PBE+D3(BJ) run on TaMoS4 in P-6m2, under biaxial strain of +3.6% in the (0001) plane finished: cell volume per atom = 19.2 A^3/atom
PBEsol run on CaCr2O4 in Fd-3m, no spin finished: energy relative to the FM-initialized state = 1362 meV per Cr atom
revTPSS run on ordered In1.5Al0.5O3 in Cm finished: calculated bandgap energy = 1.70 eV
PBE run on Sr2NbTiO6 in P4/mmm, -1.5% biaxial strain in the (001) plane finished: density of electronic states g(E) within roughly 0.2 eV on either side of the Fermi level = 0.185 states/eV per atom
MACE-MPA-0 (machine-learned potential) run on Ga5NSb4 in Imm2 finished: cell volume per atom = 25.5 A^3/atom
PBE run on hP12-WB2 in P63/mmc finished: lattice parameter a = 3.019 Å, lattice parameter c = 14.06 Å, mass density = 12.29 g/cm³, nearest-neighbor distance averaged over all atoms = 1.941 Å, min. B–1NN distance = 1.743 Å, maximum first-shell B–neighbour separation r_max = 1.858 Å [measured: a = 2.986, c = 13.887 Å (polycrystal, Guinier X-ray powder diffraction); WB2 (hexagonal): density 12.75 g/cm³]
PBE+D3(BJ) run on AlB3P4 in Imm2 finished: cell volume per atom = 16.9 A^3/atom
PBE run on Ge2TeSe in R3m, -2% biaxial strain in the (0001) plane finished: cell volume per atom = 25.4 A^3/atom